Relaxed structures from a DFT study of vanadium (V, which isn't a vacancy) on Sr's site in SrTiO3 (Pm-3m)

They can include metastable forms and reference structures, such as a clean host or a free molecule. Learned potentials proposed many of the starting structures, and made any amorphous part.

A periodic cell (O36Sr11Ti12V, charge +3), relaxed in r2SCAN:
60
Lattice="3.9067 7.8133 3.9067 3.9067 3.9067 -7.8133 -3.9067 7.8133 -3.9067" pbc="T T T"
Ti 1.939 13.597 -9.769
O 1.877 7.803 -9.626
O 2.098 15.714 -9.603
O 1.692 9.844 -7.885
Sr 3.854 11.716 -7.856
O -1.749 9.664 -7.81
Sr 0.012 11.719 -7.804
O 2.15 13.63 -7.778
O 3.831 18.055 -6.47
O 1.939 7.709 -6.132
O 3.883 9.648 -6.117
Ti 1.859 9.703 -5.958
O 2.096 15.708 -5.989
Ti 1.976 13.655 -5.874
Ti 2.031 5.789 -5.771
O -1.829 7.823 -5.826
Ti -2.015 9.684 -5.773
O 1.971 11.702 -5.829
O 0.023 9.749 -5.723
O 1.88 3.889 -5.625
O 3.945 5.923 -5.638
O 3.952 13.652 -5.579
Sr 0.022 11.638 -3.958
O -1.666 5.74 -3.904
O 1.809 5.985 -3.928
Sr -0.013 7.823 -3.903
Sr 3.931 7.806 -3.902
O 2.096 9.642 -3.941
O -2.018 9.909 -3.886
O 5.568 10.089 -3.921
V 7.002 11.108 -3.916
Sr 3.709 11.728 -3.925
O 6.454 12.834 -3.906
O 1.73 13.738 -3.876
Sr 3.875 15.604 -3.898
O 3.941 13.621 -2.21
O 2.007 3.922 -2.074
O 3.941 5.92 -2.128
O 0.018 9.766 -2.077
Ti -1.818 5.842 -1.993
Ti 2.022 5.805 -1.974
O -1.826 7.828 -1.96
Ti 1.881 9.705 -2.023
O 1.853 11.762 -2.027
O 1.926 7.802 -1.854
Ti 2.102 13.681 -1.936
O 0.019 5.79 -1.763
O 3.889 9.719 -1.776
Ti 5.72 9.745 -1.775
O -0.07 14.185 -1.367
Sr -0.031 3.769 -0.057
O 2.221 5.723 -0.014
Sr 3.879 7.772 0.044
O 1.814 9.848 0.014
Sr 0.046 11.676 -0.024
Sr 3.907 11.682 0.031
O 1.837 7.775 1.71
Ti 1.791 5.797 1.775
Ti 1.938 9.668 1.838
O 3.923 9.811 1.766

A periodic cell (O36Sr11Ti12V, charge +3), relaxed in HSE06 with forces of up to 0.25 eV/Å left:
60
Lattice="3.9067 7.8133 3.9067 3.9067 3.9067 -7.8133 -3.9067 7.8133 -3.9067" pbc="T T T"
O 1.987 7.835 -9.584
Ti 2.011 9.638 -9.556
O 1.964 15.652 -9.52
O 0.023 9.683 -9.411
O 1.9 13.452 -7.855
Sr 0.096 7.753 -7.752
Sr 3.904 7.764 -7.753
O 2.14 9.988 -7.774
Sr 0.052 11.711 -7.778
Sr 3.902 15.461 -7.8
O 1.955 15.72 -6.158
O 1.981 7.881 -5.978
Ti 2.062 5.755 -5.878
O -0.098 9.686 -5.911
Ti 2.043 13.602 -5.931
O 3.895 13.679 -5.947
O 3.859 5.949 -5.838
Ti 2.074 9.704 -5.752
Ti -1.951 9.921 -5.776
O -0.121 5.991 -5.74
O 1.949 11.765 -5.699
O 1.878 3.932 -5.619
O 3.986 9.778 -5.596
Sr 0.06 11.681 -3.986
Sr 0.001 3.932 -3.889
O 1.979 6.017 -3.884
Sr 3.915 7.769 -3.894
Sr 0.07 7.855 -3.924
O 1.849 9.658 -3.913
O -1.924 10.069 -3.901
O 6.813 10.435 -3.885
Sr 4.042 11.689 -3.92
O 5.757 13.589 -3.896
O 2.053 13.947 -3.937
O 1.835 17.331 -3.875
O -2.424 7.723 -2.524
O -0.015 13.542 -2.279
O 1.994 11.723 -2.169
Ti 1.993 13.541 -2.158
O 1.937 3.914 -2.129
O -0.091 5.99 -2.103
O 3.932 9.78 -2.131
O -0.038 2.065 -1.962
Ti 2.014 5.928 -2.045
Ti -1.928 9.926 -1.973
O 3.874 5.866 -1.891
O -0.099 9.661 -1.929
Ti 2.087 9.745 -1.931
O 1.988 7.822 -1.829
Ti 6.001 9.711 -1.766
O 1.454 15.534 -1.382
O 2.02 9.926 -0.068
O 1.778 5.714 0
Sr 3.939 7.8 -0.032
Sr 0.088 7.856 -0.006
O 1.602 13.405 -0.007
V 0.657 14.853 0.011
O 1.95 7.828 1.727
Ti 2.062 5.908 1.768
Ti 2.07 9.687 2.02

A periodic cell (O36Sr11Ti12V, charge +2, net moment 1 μB), relaxed in HSE06 with forces of up to 0.21 eV/Å left:
60
Lattice="3.9067 7.8133 3.9067 3.9067 3.9067 -7.8133 -3.9067 7.8133 -3.9067" pbc="T T T"
Ti 1.852 9.819 -9.843
Ti 1.896 13.614 -9.807
O 1.921 11.738 -9.712
O -1.839 9.868 -7.854
Sr 3.837 11.725 -7.855
O 1.869 9.787 -7.818
Sr -0.026 11.724 -7.847
O 2.094 13.693 -7.774
Sr 3.881 15.634 -7.823
O 2.32 3.852 -6.153
O 1.839 7.717 -5.977
O 3.903 9.555 -6.026
Ti 5.67 9.651 -5.962
O 0.03 13.607 -5.99
O 3.964 17.417 -5.978
Ti 2.015 5.869 -5.874
O -1.691 7.849 -5.909
Ti 1.844 9.785 -5.948
O 2.06 11.717 -5.851
Ti 1.873 13.675 -5.907
Ti 5.759 13.737 -5.902
O 1.844 15.678 -5.869
Ti -2.044 9.685 -5.793
O 0.041 9.862 -5.799
O 3.969 6.062 -5.702
O 5.674 11.691 -5.715
O 3.912 13.793 -5.661
V 6.75 11.434 -4.184
O 1.877 5.758 -3.98
Sr -0.022 11.682 -3.954
O 6.2 13.376 -3.959
O -1.668 5.818 -3.866
Sr -0.005 7.817 -3.898
Sr 3.862 7.816 -3.866
O 2.042 9.746 -3.912
O -1.974 9.826 -3.887
O 5.671 9.907 -3.93
Sr 3.666 11.72 -3.904
Sr 3.857 15.693 -3.941
O 1.734 13.701 -3.817
O 3.936 13.49 -2.121
Ti 1.9 5.797 -1.956
O 2.078 7.833 -1.983
O 0.024 9.658 -2.024
Ti 1.874 9.723 -1.991
O -1.842 3.856 -1.883
O 1.909 3.931 -1.907
Ti 5.774 9.754 -1.869
O -1.713 11.791 -1.904
O 1.738 11.801 -1.929
Ti 2.085 13.699 -1.923
O 0.083 5.94 -1.814
O 3.918 9.961 -1.834
O -0.006 14.371 -1.248
Sr -0.068 3.81 -0.072
Sr 3.876 7.819 0.01
O 1.838 9.721 0.045
O 2.173 5.919 0.056
Sr 3.865 11.693 0.062
O 3.963 9.672 1.802

A periodic cell (O36Sr11Ti12V, charge +1, net moment 2 μB), relaxed in HSE06:
60
Lattice="3.9067 7.8133 3.9067 3.9067 3.9067 -7.8133 -3.9067 7.8133 -3.9067" pbc="T T T"
Ti 1.886 9.82 -9.83
Ti 1.894 13.633 -9.81
O 1.907 11.726 -9.702
Sr -0.031 11.692 -7.876
Sr 3.863 7.761 -7.835
O 2.034 9.751 -7.806
Sr 3.876 11.712 -7.843
O 2.016 13.711 -7.802
Sr 3.861 15.672 -7.837
O 2.38 3.909 -6.155
Ti 1.916 5.841 -5.892
O -1.607 7.836 -5.897
O 1.845 7.773 -5.897
O 3.962 9.584 -5.872
Ti 5.783 9.687 -5.927
Ti 1.891 9.755 -5.94
O 0.064 9.926 -5.916
O 2.129 11.742 -5.874
O 0.039 13.537 -5.915
Ti 1.885 13.652 -5.922
Ti 5.78 13.754 -5.934
O 1.819 15.694 -5.914
O 4.015 6.092 -5.836
Ti -2.02 9.659 -5.798
O 5.676 11.727 -5.758
O 3.945 13.866 -5.841
O 3.997 17.372 -5.808
V 6.917 11.706 -4.254
O 1.986 5.737 -3.954
Sr -0.005 11.676 -3.972
O 1.915 2.04 -3.923
O -1.798 5.839 -3.879
Sr -0.008 7.8 -3.907
Sr 3.857 7.791 -3.923
O -1.793 9.793 -3.891
O 1.969 9.788 -3.916
O 5.961 9.905 -3.938
Sr 3.75 11.739 -3.92
O 5.98 13.538 -3.941
O 1.884 13.721 -3.88
Sr 3.866 15.636 -3.928
Ti 1.9 5.786 -1.979
O 2.148 7.835 -2.011
Ti 1.897 9.727 -2.011
Ti 5.803 9.769 -1.952
O 3.973 10.018 -2
O 4 13.464 -2.003
O -1.705 3.861 -1.936
O 1.802 3.892 -1.897
O 0.089 6.012 -1.927
O 0.08 9.633 -1.904
O -1.69 11.775 -1.95
O 1.761 11.801 -1.947
Ti 1.86 13.718 -1.935
O 0.041 14.145 -1.709
O 2.07 5.913 0.015
Sr 3.883 7.802 -0.034
O 2.062 9.739 0.023
Sr 3.849 11.742 -0.024
O 3.955 9.342 2.159

A periodic cell (O36Sr11Ti12V, net moment 3 μB), relaxed in HSE06 with forces of up to 0.16 eV/Å left:
60
Lattice="3.9067 7.8133 3.9067 3.9067 3.9067 -7.8133 -3.9067 7.8133 -3.9067" pbc="T T T"
O 1.66 11.689 -9.865
Ti 1.957 9.817 -9.734
Ti 2.019 13.756 -9.691
O -1.846 9.796 -7.864
O 2.235 5.776 -7.844
Sr 0.013 7.849 -7.795
Sr 3.933 7.887 -7.774
O 1.845 9.784 -7.832
O 2.072 13.647 -7.841
Sr 0.015 11.743 -7.731
V 3.906 4.556 -7.161
O 2.224 3.882 -5.973
O -1.814 7.784 -5.956
O -0.027 13.58 -5.956
O 1.825 7.794 -5.903
O 3.884 9.676 -5.943
O 2.016 11.701 -5.885
O 5.741 11.687 -5.92
O 1.837 15.592 -5.875
O 3.904 17.326 -5.931
Ti 1.895 5.931 -5.778
Ti -1.958 9.758 -5.812
Ti 1.998 9.82 -5.817
Ti 5.913 9.847 -5.774
Ti 2.021 13.716 -5.785
O 3.899 5.983 -5.73
O -0.053 9.855 -5.733
O 3.916 13.744 -5.737
Sr 0.004 3.91 -3.861
O -1.821 5.786 -3.946
O 1.827 5.817 -3.938
Sr -0.024 7.836 -3.874
Sr 3.925 7.835 -3.856
O -2.243 9.658 -3.944
O 5.751 9.682 -3.944
O 2.033 9.757 -3.935
Sr 3.962 11.734 -3.881
Sr 0.048 11.754 -3.882
O 1.867 13.641 -3.941
O -0.051 9.635 -2.106
O 3.949 13.53 -2.102
O 2.045 7.808 -1.988
O -1.86 11.691 -2.024
O 1.846 11.695 -1.992
O -1.842 3.866 -1.943
O 1.827 3.898 -1.938
Ti 1.996 5.872 -1.883
O -0.052 6.01 -1.877
Ti 2.027 9.793 -1.922
Ti 5.977 9.8 -1.932
O 3.907 9.887 -1.888
O 0.012 13.713 -1.933
Ti 1.921 13.714 -1.88
O 2.013 5.862 -0.032
Sr 0.057 7.842 0.041
Sr 3.949 7.82 0.003
O 1.827 9.754 -0.043
Sr 0.067 11.724 0.031
O 3.905 9.691 1.689
Ti 2.065 9.784 1.995

A periodic cell (O36Sr11Ti12V, charge -1), relaxed in HSE06 with forces of up to 0.17 eV/Å left:
60
Lattice="3.9067 7.8133 3.9067 3.9067 3.9067 -7.8133 -3.9067 7.8133 -3.9067" pbc="T T T"
Ti 1.882 9.75 -9.787
Ti 1.868 13.613 -9.797
O 1.956 11.731 -9.682
O 0.065 9.626 -9.602
O 1.974 5.944 -7.808
O 2.11 9.741 -7.786
Sr -0.022 11.698 -7.82
Sr 3.866 11.698 -7.809
O 1.9 13.691 -7.796
Sr 3.883 15.623 -7.809
O 0.036 9.841 -5.985
O 2.189 3.905 -5.933
Ti 1.916 5.836 -5.866
O 3.957 6.018 -5.884
O -1.771 7.809 -5.915
Ti 1.882 9.718 -5.878
Ti 5.822 9.73 -5.854
O 2.021 11.733 -5.882
Ti 1.919 13.651 -5.885
O 3.939 13.722 -5.906
O 1.908 15.652 -5.887
O 1.889 7.827 -5.8
Ti -2.017 9.752 -5.811
O 0.02 13.619 -5.785
Ti 5.86 13.655 -5.842
O 3.958 9.716 -5.706
V 6.533 11.832 -3.99
O 2.046 5.805 -3.902
Sr -0.063 7.807 -3.891
Sr 3.857 7.785 -3.902
O -1.779 9.793 -3.894
O 1.85 9.79 -3.902
O 6.096 9.856 -3.905
Sr -0.051 11.735 -3.908
Sr 3.578 11.707 -3.889
O 2.029 13.695 -3.923
Sr 3.873 15.593 -3.907
O 3.976 9.876 -2.084
O 0.049 13.722 -2.081
O -1.817 3.934 -1.994
O 0.052 5.941 -2.024
Ti 1.916 5.868 -1.963
O 2.068 7.804 -1.975
O 0.048 1.889 -1.887
O 1.909 3.882 -1.936
Ti 5.816 9.748 -1.934
Ti 1.873 9.775 -1.922
O -1.828 11.737 -1.929
O 1.893 11.717 -1.947
O 3.976 13.537 -1.931
Ti 1.859 13.74 -1.911
O 0.036 9.685 -1.83
Sr -0.011 3.92 -0.013
O 1.882 5.839 0.001
Sr 3.889 7.797 -0.007
O 2.097 9.759 -0.032
O 5.779 9.791 -0.018
Sr 3.855 11.731 0.013
O 1.97 13.655 -0.007
O 1.959 7.796 1.912

A periodic cell (O36Sr11Ti12V, charge -1, net moment 2 μB), relaxed in HSE06 with forces of up to 0.12 eV/Å left:
60
Lattice="3.9067 7.8133 3.9067 3.9067 3.9067 -7.8133 -3.9067 7.8133 -3.9067" pbc="T T T"
Ti 1.882 9.753 -9.79
Ti 1.869 13.615 -9.787
O 1.95 11.744 -9.677
O 0.053 9.647 -9.597
O 1.996 5.931 -7.762
Sr 3.872 7.801 -7.824
O 2.104 9.736 -7.782
Sr -0.039 11.702 -7.835
Sr 3.864 11.71 -7.808
O 1.91 13.714 -7.793
Sr 3.88 15.623 -7.828
O 2.125 3.911 -6.002
O 0.029 9.859 -5.976
O 3.952 6.004 -5.866
O -1.777 7.822 -5.939
Ti 1.88 9.746 -5.875
Ti 5.805 9.71 -5.856
O 2.053 11.727 -5.881
Ti 1.917 13.645 -5.866
Ti 5.831 13.705 -5.881
O 3.918 13.764 -5.914
O 0.051 5.763 -5.812
Ti 1.892 5.886 -5.849
O 1.871 7.821 -5.786
Ti -2.032 9.744 -5.814
O 0.021 13.591 -5.78
O 1.886 15.647 -5.847
O 3.946 9.662 -5.717
O 5.804 11.674 -5.742
V 6.785 11.798 -3.967
O 2.046 5.766 -3.909
Sr -0.071 7.825 -3.884
Sr 3.86 7.784 -3.896
O -1.804 9.779 -3.902
O 1.864 9.819 -3.92
O 6.118 9.761 -3.901
Sr -0.039 11.717 -3.904
Sr 3.688 11.716 -3.899
O 2.045 13.664 -3.922
Sr 3.867 15.595 -3.909
O 3.967 9.859 -2.103
O 0.043 13.73 -2.101
O -1.808 3.974 -2.012
Ti 1.9 5.864 -1.958
O 0.045 5.968 -2.029
O 2.077 7.795 -2.022
O -1.827 11.727 -1.969
O 0.039 1.844 -1.884
O 1.878 3.895 -1.9
O 0.039 9.687 -1.853
Ti 5.815 9.724 -1.933
Ti 1.887 9.771 -1.936
O 1.909 11.725 -1.947
Ti 1.855 13.724 -1.918
O 2.1 9.719 -0.065
O 1.872 5.898 0.011
Sr 3.875 7.789 0.005
O 5.775 9.836 -0.027
Sr 3.866 11.739 -0.008
O 1.95 13.692 -0.017

A periodic cell (O36Sr11Ti12V, charge -1, net moment 4 μB), relaxed in HSE06 with forces of up to 0.11 eV/Å left:
60
Lattice="3.9067 7.8133 3.9067 3.9067 3.9067 -7.8133 -3.9067 7.8133 -3.9067" pbc="T T T"
Ti 1.887 13.607 -9.79
O 1.994 11.756 -9.605
O -1.796 9.964 -7.851
O 2.041 6.128 -7.814
O 1.813 9.659 -7.809
Sr 0.007 11.733 -7.836
O 2.054 13.822 -7.821
Sr 3.878 15.571 -7.824
O 3.932 17.667 -6.142
Ti 1.942 5.834 -5.956
O -1.853 7.91 -6.036
O 3.937 9.789 -6.008
O 1.991 11.737 -5.996
Ti 1.9 9.733 -5.909
Ti 5.864 13.657 -5.854
Ti -1.995 9.725 -5.815
O 0.032 9.834 -5.752
Ti 1.932 13.626 -5.847
O 3.934 13.665 -5.764
O 3.94 5.966 -5.74
O 1.947 7.845 -5.724
O 2.008 15.669 -5.72
O 5.953 11.761 -5.548
O 1.825 13.565 -3.953
O 1.858 5.713 -3.924
Sr 0.011 7.841 -3.925
Sr 3.878 7.802 -3.909
O 5.715 9.648 -3.9
O -1.987 9.715 -3.901
O 2.074 9.887 -3.905
V 7.151 11.069 -3.904
Sr -0.001 11.692 -3.93
Sr 3.851 11.704 -3.928
Sr 3.923 15.599 -3.923
O -1.651 5.95 -3.847
O 5.975 11.753 -2.239
Ti -1.975 5.868 -2.054
O 3.932 5.881 -2.081
O 1.991 7.807 -2.096
O -1.877 11.769 -2.084
O 3.961 13.637 -2.103
Ti 1.938 5.851 -2.015
O 0.029 9.749 -2.027
Ti 1.905 9.792 -1.968
Ti 5.803 9.712 -1.882
Ti 1.935 13.71 -1.924
O 1.993 3.965 -1.806
O 0.042 5.876 -1.782
O 3.944 9.795 -1.816
O 1.94 11.666 -1.813
O 0.016 13.787 -1.646
Sr -0.005 3.901 -0.05
O 2.132 6.041 0.045
Sr -0.024 7.813 -0.039
Sr 3.906 7.808 0.035
O 1.88 9.582 0.04
Sr 3.87 11.726 0.004
O 3.942 9.857 1.815
O 1.942 11.742 1.826
Ti 1.908 5.799 1.881

A periodic cell (O36Sr11Ti12V, charge +3), relaxed in DD-RSH-CAM with forces of up to 0.19 eV/Å left:
60
Lattice="3.9067 7.8133 3.9067 3.9067 3.9067 -7.8133 -3.9067 7.8133 -3.9067" pbc="T T T"
O 1.979 7.827 -9.594
Ti 2.008 9.629 -9.554
O 1.966 15.661 -9.534
O 0.023 9.678 -9.392
O 1.907 13.479 -7.852
O 2.136 9.969 -7.776
Sr 0.055 11.724 -7.767
Sr 3.902 15.452 -7.795
Sr 0.101 7.744 -7.744
Sr 3.89 7.769 -7.749
O 1.961 15.725 -6.134
O 1.976 7.881 -5.964
Ti 2.066 5.758 -5.875
O -0.102 9.692 -5.894
Ti 2.036 13.61 -5.926
O 3.894 13.672 -5.946
O 3.865 5.949 -5.833
O -0.129 5.976 -5.751
Ti 2.072 9.711 -5.758
Ti -1.962 9.93 -5.772
O 1.944 11.764 -5.722
O 1.893 3.93 -5.625
O 3.988 9.783 -5.618
Sr 0.062 11.678 -3.993
Sr 0.005 3.927 -3.896
O 1.971 6.006 -3.889
Sr 3.912 7.775 -3.892
Sr 0.084 7.854 -3.924
O 1.867 9.673 -3.917
O -1.937 10.067 -3.897
O 6.851 10.436 -3.885
Sr 4.042 11.688 -3.92
O 5.76 13.591 -3.894
O 2.051 13.922 -3.937
O 1.838 17.342 -3.861
O -2.424 7.695 -2.526
O -0.012 13.549 -2.292
O 1.986 11.718 -2.159
Ti 1.986 13.531 -2.159
O 1.938 3.918 -2.113
O -0.096 5.972 -2.099
O 3.933 9.781 -2.114
O -0.035 2.064 -1.957
Ti 2.007 5.928 -2.046
Ti -1.932 9.939 -1.975
O 3.87 5.874 -1.901
O 1.982 7.823 -1.853
O -0.102 9.672 -1.938
Ti 2.088 9.747 -1.937
Ti 6.004 9.72 -1.742
O 1.463 15.513 -1.376
O 2.012 9.912 -0.069
O 1.779 5.735 -0.01
Sr 3.935 7.81 -0.045
Sr 0.086 7.862 -0.013
O 1.593 13.409 -0.007
V 0.668 14.849 0.009
O 1.952 7.826 1.735
Ti 2.065 5.913 1.752
Ti 2.068 9.691 2.02

A periodic cell (O36Sr11Ti12V, charge +2, net moment 1 μB), relaxed in DD-RSH-CAM with forces of up to 0.11 eV/Å left:
60
Lattice="3.9067 7.8133 3.9067 3.9067 3.9067 -7.8133 -3.9067 7.8133 -3.9067" pbc="T T T"
Ti 1.859 9.82 -9.84
Ti 1.906 13.611 -9.807
O 1.936 11.738 -9.712
O -1.846 9.861 -7.856
Sr 3.835 11.726 -7.864
O 1.871 9.789 -7.82
Sr -0.026 11.719 -7.842
O 2.073 13.689 -7.776
Sr 3.882 15.633 -7.825
O 1.854 7.717 -5.982
O 3.891 9.575 -6.018
Ti 5.659 9.654 -5.964
O 0.028 13.615 -5.971
O 3.966 17.423 -5.967
Ti 2.026 5.868 -5.872
O -1.698 7.847 -5.905
Ti 1.845 9.783 -5.946
O 2.046 11.718 -5.855
Ti 1.879 13.678 -5.906
Ti 5.762 13.739 -5.905
O 1.851 15.674 -5.877
Ti -2.036 9.69 -5.793
O 0.04 9.851 -5.808
O 3.97 6.044 -5.72
O 5.672 11.695 -5.715
O 3.911 13.786 -5.681
V 6.734 11.438 -4.183
O 1.897 5.755 -3.981
Sr -0.012 11.676 -3.953
O 6.186 13.377 -3.963
O -1.677 5.816 -3.869
Sr 0.002 7.817 -3.892
Sr 3.854 7.806 -3.869
O 2.03 9.748 -3.909
O -1.96 9.827 -3.887
O 5.668 9.91 -3.93
Sr 3.651 11.73 -3.897
Sr 3.854 15.691 -3.942
Sr -0.036 3.881 -3.839
O 1.754 13.702 -3.819
O 6.205 11.659 -2.25
O 3.94 13.501 -2.106
Ti 1.904 5.799 -1.96
O 2.063 7.832 -1.982
O 0.023 9.671 -2.012
Ti 1.878 9.723 -1.987
O -1.848 3.857 -1.883
O 1.921 3.93 -1.907
Ti 5.778 9.749 -1.869
O -1.733 11.792 -1.907
O 1.759 11.799 -1.923
Ti 2.1 13.707 -1.917
O 0.085 5.927 -1.826
O 3.916 9.943 -1.841
O -0.024 14.375 -1.244
Sr -0.064 3.815 -0.078
Sr 3.883 7.819 0.015
O 1.851 9.721 0.042
O 2.159 5.916 0.053
O 3.968 9.687 1.81

A periodic cell (O36Sr11Ti12V, charge +1, net moment 2 μB), relaxed in DD-RSH-CAM with forces of up to 0.17 eV/Å left:
60
Lattice="3.9067 7.8133 3.9067 3.9067 3.9067 -7.8133 -3.9067 7.8133 -3.9067" pbc="T T T"
Ti 1.894 9.818 -9.824
Ti 1.901 13.632 -9.805
O 1.931 11.725 -9.707
Sr -0.026 11.692 -7.87
Sr 3.865 7.756 -7.842
O 2.024 9.755 -7.805
Sr 3.868 11.712 -7.848
O 2.009 13.704 -7.801
Sr 3.86 15.676 -7.844
O 2.349 3.908 -6.141
Ti 1.929 5.842 -5.89
O -1.629 7.834 -5.895
O 1.868 7.773 -5.906
O 3.958 9.605 -5.878
Ti 5.777 9.69 -5.929
Ti 1.899 9.754 -5.934
O 0.067 9.903 -5.906
O 2.104 11.742 -5.868
O 0.037 13.561 -5.91
Ti 1.888 13.658 -5.915
Ti 5.777 13.75 -5.935
O 1.838 15.693 -5.922
O 4.016 6.069 -5.838
Ti -2.01 9.667 -5.796
O 5.698 11.728 -5.756
O 3.945 13.846 -5.846
O 3.999 17.392 -5.814
V 6.91 11.704 -4.246
O 1.989 5.751 -3.953
Sr -0.006 11.674 -3.968
O 1.927 2.028 -3.932
O -1.801 5.837 -3.88
Sr -0.007 7.801 -3.907
Sr 3.854 7.787 -3.923
O -1.801 9.794 -3.892
O 1.969 9.785 -3.914
O 5.959 9.921 -3.944
Sr 3.739 11.742 -3.91
O 5.983 13.52 -3.946
O 1.893 13.72 -3.884
Sr 3.86 15.642 -3.926
Ti 1.908 5.791 -1.977
O 2.121 7.836 -2.005
Ti 1.9 9.733 -2.006
Ti 5.812 9.77 -1.953
O 3.974 9.988 -1.999
O 1.786 11.797 -1.953
O 4.01 13.487 -1.998
O -1.73 3.855 -1.935
O 1.827 3.893 -1.906
O 0.089 5.987 -1.929
O 0.078 9.655 -1.91
O -1.72 11.781 -1.944
Ti 1.868 13.726 -1.928
O 0.041 14.116 -1.722
O 2.055 5.907 0.016
Sr 3.884 7.803 -0.029
O 2.048 9.742 0.025
Sr 3.85 11.744 -0.026
O 3.96 9.37 2.146

A periodic cell (O36Sr11Ti12V, net moment 3 μB), relaxed in DD-RSH-CAM with forces of up to 0.13 eV/Å left:
60
Lattice="3.9067 7.8133 3.9067 3.9067 3.9067 -7.8133 -3.9067 7.8133 -3.9067" pbc="T T T"
O 1.692 11.69 -9.859
Ti 1.953 9.81 -9.744
Ti 2.017 13.755 -9.689
O -1.858 9.79 -7.861
O 2.208 5.777 -7.841
Sr 0.008 7.852 -7.797
Sr 3.927 7.882 -7.779
O 1.864 9.783 -7.829
O 2.062 13.655 -7.837
Sr 0.013 11.743 -7.737
V 3.91 4.531 -7.188
O 2.2 3.883 -5.963
O 1.845 7.795 -5.895
O 3.885 9.69 -5.93
O 2.003 11.704 -5.875
O 5.76 11.688 -5.92
O -0.023 13.598 -5.94
O 1.862 15.594 -5.869
O 3.91 17.351 -5.915
Ti 1.895 5.933 -5.777
Ti -1.965 9.755 -5.822
O -0.046 9.842 -5.751
Ti 1.988 9.817 -5.823
Ti 5.912 9.84 -5.782
Ti 2.013 13.711 -5.79
O 3.918 13.724 -5.752
O 3.9 5.97 -5.746
Sr 0.003 3.907 -3.862
O -1.84 5.786 -3.947
O 1.845 5.827 -3.933
Sr -0.034 7.842 -3.87
Sr 3.931 7.839 -3.86
O -2.212 9.668 -3.943
O 5.772 9.688 -3.942
O 2.021 9.755 -3.932
Sr 3.959 11.733 -3.882
Sr 0.043 11.756 -3.884
O 1.883 13.645 -3.939
O -0.048 9.654 -2.083
O 3.946 13.55 -2.079
O 2.036 7.81 -1.983
O -1.875 11.691 -2.012
O 1.866 11.695 -1.987
O 0.008 13.692 -1.953
O 2.07 15.595 -2.042
O -1.857 3.867 -1.947
O 1.849 3.9 -1.939
Ti 1.987 5.874 -1.887
O -0.044 5.986 -1.889
Ti 2.022 9.791 -1.93
Ti 5.969 9.797 -1.939
O 3.912 9.869 -1.907
Ti 1.912 13.708 -1.892
O 1.995 5.861 -0.029
Sr 0.055 7.834 0.042
Sr 3.944 7.822 0.006
O 1.849 9.76 -0.041
Sr 0.064 11.732 0.033
O 3.908 9.706 1.714
Ti 2.055 9.777 1.992

A periodic cell (O36Sr11Ti12V, charge -1), relaxed in DD-RSH-CAM with forces of up to 0.15 eV/Å left:
60
Lattice="3.9067 7.8133 3.9067 3.9067 3.9067 -7.8133 -3.9067 7.8133 -3.9067" pbc="T T T"
Ti 1.89 9.749 -9.79
Ti 1.873 13.619 -9.789
O 0.057 9.661 -9.652
O 1.988 11.736 -9.688
O 2.024 5.929 -7.796
Sr 3.898 7.828 -7.818
O 2.057 9.749 -7.787
Sr -0.019 11.698 -7.822
Sr 3.862 11.699 -7.812
O 1.958 13.686 -7.793
Sr 3.889 15.612 -7.811
O 2.124 3.911 -5.935
Ti 1.92 5.848 -5.85
O -1.814 7.813 -5.919
Ti 1.895 9.727 -5.874
Ti 5.837 9.738 -5.853
O 0.035 9.809 -5.936
O 1.989 11.732 -5.872
Ti 1.93 13.656 -5.88
O 3.938 13.686 -5.852
O 1.938 15.646 -5.879
O 3.958 5.979 -5.826
O 1.926 7.827 -5.812
O 3.955 9.748 -5.767
Ti -2.003 9.752 -5.812
O 0.022 13.65 -5.836
Ti 5.873 13.643 -5.83
V 6.512 11.808 -4.005
O -1.9 5.838 -3.916
O 2 5.817 -3.909
Sr -0.062 7.809 -3.884
Sr 3.864 7.798 -3.899
O -1.833 9.803 -3.904
O 1.901 9.78 -3.909
O 6.02 9.836 -3.907
Sr -0.052 11.726 -3.901
Sr 3.572 11.708 -3.876
O 1.985 13.69 -3.918
Sr 3.876 15.601 -3.909
O 0.049 1.948 -1.962
O -1.86 3.939 -1.981
O 1.946 3.89 -1.953
O 0.049 5.908 -1.986
Ti 1.924 5.86 -1.951
O 2.035 7.804 -1.968
O 3.971 9.839 -2.03
O 1.923 11.72 -1.951
O 3.974 13.589 -1.966
O 0.045 13.689 -2.037
O 0.037 9.716 -1.894
Ti 5.833 9.747 -1.925
Ti 1.884 9.768 -1.917
O -1.865 11.732 -1.931
Ti 1.866 13.735 -1.909
O 1.928 5.829 -0.012
Sr 3.897 7.799 -0.006
O 2.029 9.766 -0.037
O 5.834 9.791 -0.024
Sr 3.853 11.725 0.021
O 1.993 7.792 1.89
